Q: What does AM05 give for tetragonal ZrSrO3?
A: The cell volume per atom is 13.8 Å³/atom.
In the lab, ZrSrO3 (Pnma) shows a volume of 13.79 Å³/atom (diffraction).

Task: estimate the GGA-PBEsol result for the (11-20) face of Mg4SSe3 in No. 187 (t_film = 4.5 Å).
Answer: surface energy per unit area 0.44 J m-2

Q: What does PET-MAD-S 1.6 (machine-learned potential) give for PtPdSi2 in P21/m?
A: The wavenumber of the lowest-lying optical phonon at the Brillouin zone centre (negative if imaginary) is 57.95 1/cm.

Q: What does HSE give for a neutral Si vacancy (site 14 of 15) in GeSi15 in Cm (48-atom cell) (remark: doubtful)?
A: The total spin magnetic moment of the cell is 2 Bohr magnetons.

Q: What does revPBE give for the (10-10) face of wurtzite GaP in No. 186 (t_film = 16.8 Å)?
A: The ionisation energy is 5.12 eV.
Experimentally, GaP (F-43m) has an ionisation energy of 6.05 eV.

Task: estimate the GGA-PBE result for the Va_N^0 defect (site 2 of 4) in Zr2HfN3 in No. 164 (36-atom supercell, elemental reference states).
Answer: ΔE_f 3.17 eV

Task: estimate the PBE0@PBE result for the (010) face of CdMg2O3 in No. 71 (t_film = 9.0 Å).
Answer: conduction band minimum below the vacuum level 2.68 eV

Task: estimate the GGA-PBE result for the (010) surface of MoPAs in Cmc21 (11.6 Å film).
Answer: work function Φ 4.74 eV

Q: What does HSE give for the (11-20) face of ZnHgTe2 in No. 160 (t_film = 6.7 Å)?
A: The calculated E_g (direct) is 1.827 eV.

Q: What does optB88-vdW give for the Si_Ir^0 defect in Ir2MgSi in No. 225 (simulation box of 32 atoms)?
A: The DOS within ~0.4 eV of E_F is 0.310 states/eV per atom.

Q: What does HSEsol give for the (001) face of SnOS in No. 198 (t_film = 5.7 Å)?
A: The ionisation energy is 6.79 eV.

Q: What does rVV10 give for I substituting for Se (site 2 of 7) in W4SSe7 in Pm (1 in 14)?
A: The substitution energy is 1.61 eV.

Task: estimate the r²SCAN result for the (110) surface of CuSn4 in Ccce (11.3 Å film).
Answer: work function Φ 4.27 eV

Q: What does PBE+D3 give for the (11-20) face of ZnK4P2 in No. 166 (t_film = 8.5 Å) (remark: doubtful: it includes the strain energy of another functional's geometry)?
A: The surface energy per unit area is 0.42 J m-2.

Task: estimate the PW91 result for a nanosheet of PtHfSe4.
Answer: ionisation energy 5.33 eV

Q: What does GGA-PBE give for the (100) surface of Ag2NiSn in P4/nmm (8.3 Å film)?
A: The DOS within ~0.2 eV of E_F is 0.468 states/eV per atom.

Q: What does GGA-PBEsol give for AlBN2 in No. 26?
A: The cell length a is 2.817 Å, the unit-cell edge length b is 5.015 Å and the unit-cell edge length c is 4.559 Å.

Q: What does PW91 give for a nanosheet of MoWTeSe3 (remark: doubtful: it includes the strain energy of another functional's geometry)?
A: The enthalpy of mixing from the two-dimensional end members WMoSe4 and WMoTe4 of the same structure type is 9.116 meV/atom.

Q: What does GGA-PBEsol give for the N_O defect (site 2 of 6) in Zn2CdMg3O6 in No. 156 (4.17% N substitution)?
A: The calculated max. energy gap near E_F is 0.928 eV and the calculated energy of the lowest unoccupied state relative to the highest occupied state is 0.000 eV.

Task: estimate the PBE+D3(BJ) result for a nanosheet of InSbTe3 in No. 12 (1-layer).
Answer: energy of cleavage 0.44 J m-2

Q: What does GGA-PBEsol give for the (110) face of FeCrNb2 in No. 123 (t_film = 8.6 Å)?
A: The avg. NN distance r_NN is 2.545 Å, the film thickness measured between the outermost atomic centers is 6.516 Å and the shortest interatomic distance is 2.452 Å.

Task: estimate the GGA-PBE result for the (010) face of MoTi in No. 65 (t_film = 9.3 Å).
Answer: work function Φ 4.59 eV

Q: What does r²SCAN give for Al4N2SbP in No. 6?
A: The volumetric mass density is 3.704 g/cc, the avg. NN distance r_NN is 2.064 Å, the cell length a is 5.806 Å, the unit-cell edge length b is 3.528 Å, the unit-cell edge length c is 6.319 Å and the lattice parameter β (conventional cell) is 90.91 degrees.

Q: What does r2SCAN+D3(BJ) give for a nanosheet of NbGaS2Se2 in No. 6 (2-layer)?
A: The avg. NN distance r_NN is 2.394 Å, the thickness excluding van der Waals radii is 9.105 Å and the mean interlayer distance is 5.971 Å.

Task: estimate the LAK result for rosiaite-type PbSb2O6.
Answer: cell volume per atom 15.0 Å³/atom
In the lab, PbSb2O6 (P-31m) shows a volume of 14.54 Å³/atom (diffraction).

Task: estimate the GGA-PBEsol result for Hg2MgLi4Ge in No. 160.
Answer: cell length a 4.566 Å and unit-cell edge length c 22.80 Å

Task: estimate the GGA-PBEsol result for the (001) face of MnP-type PtSi (t_film = 11.9 Å).
Answer: surface energy per unit area 1.72 J m-2

Q: What does PET-OMat-S+D3(BJ) (machine-learned potential) give for β-HgS?
A: The cell volume per atom is 25.9 Å³/atom.
In the lab, HgS (F-43m) shows a volume of 25.05 Å³/atom (diffraction).

Task: estimate the GGA-PBEsol result for the (0001) face of α-Mg (t_film = 20.6 Å).
Answer: DOS within ~0.2 eV of E_F 0.430 states/eV per atom

Q: What does r²SCAN give for the (10-10) face of wurtzite CdO (t_film = 6.3 Å)?
A: The conduction band minimum below the vacuum level is 5.16 eV.

Q: What does GGA-PBE give for the N_O defect (site 4 of 4) in ScLuSi2O7 in No. 5 (substituted fraction x = 1/21)?
A: The total spin magnetic moment of the cell is 1 Bohr magnetons and the largest atomic spin magnetic moment is 0.497 Bohr magnetons.

Task: estimate the rev-vdW-DF2 result for a nanosheet of graphite (C) in No. 194 (1-layer) (remark: doubtful: differences from other cells or methods may come from unequal k-meshes, smearings or other settings; without LO-TO splitting).
Answer: top zone-centre optical mode 1564 1/cm